r²SCAN run on ZnInGaSe₂S₂ (C2), for T = 600 K finished: phonon frequency at which cumulative κ_lat reaches 50% of the total = 37 cm⁻¹, phonon frequency at which cumulative κ_lat reaches 90% of the total = 67 cm⁻¹
r²SCAN run on Ag₂CdGeS₄ (I4̄2m) (remark: signs depend on the cell's orientation) finished: d14 = -15.9 pC/N, d36 = -9.7 pC/N
r2SCAN+U run on Mg₁₄NiMnO₁₆ (Pmmm) finished: mean on-site force constant Φii of Mg = 186 N/m, mean on-site force constant Φii of Ni = 213 N/m, mean on-site force constant Φii of Mn = 200 N/m, mean on-site force constant Φii of O = 194 N/m
r2SCAN+rVV10 and r2SCAN run on In₂HfF₆ (P3̄m1) finished: frequency of the strongest IR mode = 444 cm⁻¹, band strength A of the most intense IR absorption = 2457 km/mol, total integrated IR intensity = 4406 km/mol, highest LO frequency of the IR-active modes = 601 cm⁻¹
r²SCAN run on Sr₂ScGaO₅ (Ima2) (remark: signs depend on the cell's orientation) finished: electro-optic coefficient r33 = -2.88 pm/V, electro-optic coefficient r13 = 1.85 pm/V, electro-optic coefficient r51 = 1.00 pm/V, electro-optic coefficient r42 = 0.44 pm/V, electro-optic coefficient r23 = 0.26 pm/V
r²SCAN run on MgNi₃Si₆ (R3̄m) finished: Drude plasma frequency = 5.3 eV, rms Fermi velocity √⟨v_F²⟩ = 0.85 ×10⁶ m/s, spin-summed Fermi-level DOS = 0.21 per eV per atom, electron–phonon coupling constant λ = 0.26, transport e-ph coupling strength (λtr) = 0.26, phonon energy at 50% of the integrated transport EPC strength λtr = 31 meV
r²SCAN run on Ba₈HfTi₇O₂₄ (I4mm) (remark: signs depend on the cell's orientation) finished: second-order nonlinear coefficient d31 = -8.67 pm/V, second-order nonlinear coefficient d33 = -7.91 pm/V
r²SCAN run on Eu₂PdH₄ (Pnma) finished: rms vibrational amplitude of Eu in the a direction at 298 K = 0.100 Å, square root of the b-axis mean-square displacement of Eu at 298 K = 0.105 Å, root-mean-square displacement of europium along the c axis at 298 K = 0.104 Å, rms vibrational amplitude of Pd in the a direction at 298 K = 0.102 Å, square root of the b-axis mean-square displacement of Pd at 298 K = 0.101 Å, root-mean-square displacement of palladium along the c axis at 298 K = 0.105 Å
r²SCAN run on Pd₅B₂ (C2/c), for T = 300 K (remark: metallic, and in good metals electrons carry most of the heat; the lattice part leaves out scattering by electrons, so may be too high) finished: Wiedemann–Franz electronic thermal conductivity at room temperature = 38 W/m·K, lattice thermal conductivity along the a axis within a single 100 nm grain = 2.1 W/m·K, lattice thermal conductivity along the b axis within a single 100 nm grain = 2.0 W/m·K, single-grain lattice thermal conductivity κl (c axis, 100 nm grain) = 2.9 W/m·K
r2SCAN + spin-orbit coupling run on Mg6Ge2Si (Immm), electrons (remark: The undoped crystal's own electrons and holes change the coefficient by 10 μV/K or more up to 10¹⁹ per cm³ at 600 K and up to 10¹⁹ at 900 K, and the second set's often at heavier doping and lower temperature too. Those values hang on the gap, and on giving electrons and holes the same relaxation time. r2SCAN usually makes a gap too narrow. HSE06 gives these bands a gap of 0.47 eV) finished: Seebeck coefficient (1e+18 cm⁻³ doping, 900 K) = -57 μV/K, Seebeck coefficient (1e+19 cm⁻³ doping, 900 K) = -188 μV/K, Seebeck coefficient (1e+20 cm⁻³ doping, 900 K) = -212 μV/K, Seebeck coefficient (1e+21 cm⁻³ doping, 900 K) = -95 μV/K
r²SCAN run on filled skutterudite CeFe₄P₁₂ finished: total (electronic + ionic) dielectric constant = 37.7
r2SCAN + spin-orbit coupling run on CdZnTeSe (Cc), conduction electrons finished: Seebeck coefficient (1e+18 cm⁻³ doping, 900 K) = -357 μV/K, Seebeck coefficient (1e+19 cm⁻³ doping, 900 K) = -175 μV/K, Seebeck coefficient (1e+20 cm⁻³ doping, 900 K) = -61 μV/K
PBEsol + spin-orbit coupling run on C49 hafnium disilicide finished: Drude plasma frequency = 3.7 eV, rms Fermi velocity √⟨v_F²⟩ = 0.62 ×10⁶ m/s, spin-summed Fermi-level DOS = 0.22 per eV per atom, electron–phonon coupling constant λ = 0.23, transport e-ph coupling strength (λtr) = 0.22, phonon energy at 50% of the integrated transport EPC strength λtr = 26 meV; vs observed: plasma energy = 1.5 eV (Drude parameters from optical data collated by Nava et al.)
HSE06 + spin-orbit coupling run on Ag₂SnTeS₂ (Cmc2₁), p-type conduction finished: Seebeck coefficient (1e+18 cm⁻³ doping, 600 K) = 622 μV/K, Seebeck coefficient (1e+19 cm⁻³ doping, 600 K) = 426 μV/K, Seebeck coefficient (1e+20 cm⁻³ doping, 600 K) = 239 μV/K, Seebeck coefficient (1e+21 cm⁻³ doping, 600 K) = 95 μV/K
r2SCAN + spin-orbit coupling run on SrSb2 (P21/m) (remark: The undoped crystal's own electrons and holes change the coefficient by 10 μV/K or more up to 10¹⁹ per cm³ at 300 K, up to 10²⁰ at 600 K and up to 10²⁰ at 900 K, and the second set's often at heavier doping and lower temperature too. Those values, of which some even have their sign reversed, hang on the gap, and on giving electrons and holes the same relaxation time. r2SCAN usually makes a gap too narrow. HSE06 gives these bands a gap of 0.07 eV) finished: Seebeck coefficient α at room temperature without doping = -8 μV/K, Seebeck coefficient α at 600 K without doping = -38 μV/K, Seebeck coefficient α at 900 K without doping = -51 μV/K
r2SCAN+U run on CuMg2Co3O8 (R3m) finished: phonon band centre = 424 cm⁻¹, ΘD from the first moment of the phonon DOS = 813 K, largest phonon DOS gap = 12 cm⁻¹, vibrational energy at 0 K = 78.8 meV/atom, specific heat at constant volume at 298 K = 0.589 J g⁻¹ K⁻¹